Calculated properties

[CAM-B3LYP] ordered Hf0.5Zr0.5S2 [P2/m, monoclinic], -1% uniaxial deformation along [010]: calculated smallest direct gap = 4.426 eV
[hybrid DFT (HSE06)] Be2MgCdSe4 [I-4, tetragonal]: calculated smallest direct gap = 3.330 eV
[hybrid DFT (HSE06)] SrGe2Te3 [P-3m1, trigonal]: calculated smallest direct gap = 1.590 eV, hole mass (harmonic mean over directions) = 0.293 m_e, shear modulus (Hill average) = 32.09 GPa, Young's modulus (Hill average) = 77.88 GPa, elastic constant C11 = 83.68 GPa, elastic constant C12 = 16.37 GPa
[BEEF-vdW] LiNaMoO4 [I-4, tetragonal]: calculated smallest direct gap = 4.517 eV
[DFT-PBEsol] CaAuO2 [C2/m, monoclinic], same cell size and shape as SrAuO2: calculated smallest direct gap = 1.720 eV
[HLE16] KInO2 [P63/mmc], on the lattice of KRhO2: calculated smallest direct gap = 4.260 eV
[r2SCAN+D3(BJ)] Mo3S3Se2Te [Cm, monoclinic], (001)-plane biaxial strain: +0.75%: calculated smallest direct gap = 1.345 eV
[hybrid DFT (HSE06)] InGaAlN3 [P3m1, trigonal]: calculated smallest direct gap = 1.948 eV
[hybrid DFT (HSE06)] Rb4I3BrF4 [Amm2, orthorhombic], +1.5% uniaxial deformation along [001]: calculated smallest direct gap = 2.736 eV
[r2SCAN+rVV10] InAlSe2Te [Cm, monoclinic], under biaxial strain of +1.6% in the (001) plane, other dimensions fixed (remark: doubtful: the gap is so narrow that the bands may be crossed or inverted): calculated smallest direct gap = 0.856 eV
[hybrid DFT (HSE06)] Cd5ZnSe6 [P3m1, trigonal]: calculated smallest direct gap = 1.536 eV
[TM] rutile HfO2 [P42/mnm], +2% biaxial strain in the (001) plane, other dimensions held: calculated smallest direct gap = 3.852 eV; vs lab value: unstrained HfO2 (monoclinic, P21/c): smallest direct gap = 5.61 eV (powder, 300 K, diffuse reflectance)
[TPSSh] CsCdAs [P4/nmm, tetragonal]: calculated smallest direct gap = 0.893 eV
[PBEsol+D3(BJ)] aluminium arsenide [P42/mnm, tetragonal]: calculated smallest direct gap = 1.554 eV; vs lab value: AlAs (F-43m): smallest direct gap = 3.1 eV
[hybrid DFT (HSE06)] dilithium peroxide [P-6m2, hexagonal], at 8 gigapascals: calculated smallest direct gap = 4.463 eV; vs lab value: LiO (P63/mmc) at ambient pressure: optical gap = 3.0 eV (powder, 295 K, UV/Vis diffuse reflectance)
[optB88-vdW] HfSnSSe3 [P3m1], at 1 GPa: calculated smallest direct gap = 1.188 eV